Task: estimate the r2SCAN+rVV10 result for Rh4NiPt5 (space group P3m1).
Answer: magnetic moment 0.82 μB/atom

Task: estimate the r2SCAN meta-GGA result for a two-dimensional crystal of GdI3.
Answer: magnetic moment 1.75 μB/atom

Task: estimate the GGA-PBEsol result for RbSmO2 (space group R-3m) (+1.5% uniaxial strain along [0001]).
Answer: magnetic moment 1.25 μB/atom

Q: What does r2SCAN+SOC give for PuAl3 (space group Pm-3m) (+1.5% biaxial strain in the (001) plane)?
A: The magnetic moment is 0.00 μB/atom.

Task: estimate the HISS result for MnFe2Al (space group P4/mmm).
Answer: magnetic moment 2.38 μB/atom
Measurements on MnFe2Al (L21) find a saturation moment per atom of 0.395 μB (spontaneous magnetisation at 4.2 or 5 K).

Task: estimate the GGA-PBEsol result for RuGaCl6 (space group R-3) (-3% biaxial strain in the (0001) plane).
Answer: magnetic moment 0.12 μB/atom

Q: What does GGA-PBEsol give for Ru2Ir9Co (space group P4/mmm) (-1% biaxial strain in the (100) plane) (remark: doubtful)?
A: The magnetic moment is 0.04 μB/atom.

Task: estimate the DFT-LDA result for Fe3Pt2Pd (space group P4/mmm) (spins parallel).
Answer: magnetic moment 1.56 μB/atom

Task: estimate the r2SCAN meta-GGA result for MnCo8 (space group I4/mmm).
Answer: magnetic moment 1.99 μB/atom

Q: What does DFT-LDA give for CuRuBr6 (space group C2/m)?
A: The magnetic moment is 0.13 μB/atom.

Task: estimate the HSE06 hybrid DFT result for Sr3Au2Fe2O5Se2 (space group I4/mmm).
Answer: magnetic moment 0.71 μB/atom

Task: estimate the AK13 result for FrKMnF5 (space group Pmmm) (+3.6% shear strain between [001] and [100]).
Answer: magnetic moment 0.00 μB/atom

Q: What does GGA-PBEsol give for TaVSi6C8 (space group Pm)?
A: The magnetic moment is 0.05 μB/atom.

Q: What does TM give for ScNbMnFe (space group P-43m)?
A: The magnetic moment is 0.02 μB/atom.

Q: What does BEEF-vdW give for FeIr2 (space group P-3m1) (spins up-up-down)?
A: The magnetic moment is 0.20 μB/atom.

Task: estimate the r2SCAN meta-GGA result for Cr4TiSe8 (space group P-3m1).
Answer: magnetic moment 0.88 μB/atom

Q: What does DFT-LDA give for Sc3CoAg2 (space group P4/mmm)?
A: The magnetic moment is 0.00 μB/atom.

Task: estimate the HISS result for CoC4N2H4I2 (space group Cmmm).
Answer: magnetic moment 0.08 μB/atom

Task: estimate the HSE06 hybrid DFT result for Mn4Pd8MgGaBi2 (space group C2/m).
Answer: magnetic moment 1.18 μB/atom

Task: estimate the r2SCAN meta-GGA result for Ti5Co4Al (space group P4/mmm) (remark: doubtful: it relaxed to a cell whose proportions differ from the given one's by over 8%).
Answer: magnetic moment 0.48 μB/atom

Task: estimate the HSE06 hybrid DFT result for TiWMoCo (space group Imm2) (-0.5% uniaxial strain along [010]).
Answer: magnetic moment 0.40 μB/atom

Q: What does r2SCAN meta-GGA give for CaCoSb2 (space group P4/nmm)?
A: The magnetic moment is 0.23 μB/atom.

Q: What does DFT-LDA give for Mg2MnCdSeTe3 (space group Pm) (on the lattice of Mg2CdHgSeTe3)?
A: The magnetic moment is 0.62 μB/atom.

Q: What does v2-sregTM give for MnIr3 (space group I4/mmm) (spins up-up-down)?
A: The magnetic moment is 0.17 μB/atom.

Task: estimate the SCAN+rVV10 result for MgErIr4 (space group F-43m).
Answer: magnetic moment 0.50 μB/atom

Task: estimate the r2SCAN+rVV10 result for V4ZrS10 (space group P-3m1).
Answer: magnetic moment 0.27 μB/atom

Task: estimate the rSCAN result for MnGaGe (space group P4/nmm) (+2.4% biaxial strain in the (001) plane).
Answer: magnetic moment 1.00 μB/atom
Experiment gives unstrained MnGaGe (P4/nmm) a net moment of 0.553 μB/atom (at 4.2 K, from the saturation magnetisation).

Q: What does HSE06 hybrid DFT give for RaCrS2 (space group P4/nmm) (spins ferromagnetic)?
A: The magnetic moment is 1.00 μB/atom.

Task: estimate the SCAN result for Co2B (space group P6_3/mmc).
Answer: magnetic moment 0.82 μB/atom
In the lab, Co2B (I4/mcm) shows a saturation moment per atom of 0.5222 μB (single crystal, easy-axis spontaneous magnetization from Arrott-Belov plots).

Q: What does GGA-PBEsol give for UAs2 (space group Pnma) (+1.2% biaxial strain in the (100) plane)?
A: The magnetic moment is 0.66 μB/atom.

Q: What does r2SCAN meta-GGA give for UAs (space group Pm-3m)?
A: The magnetic moment is 1.48 μB/atom.

Q: What does BEEF-vdW give for UCuSb2 (space group P4/nmm)?
A: The magnetic moment is 0.64 μB/atom.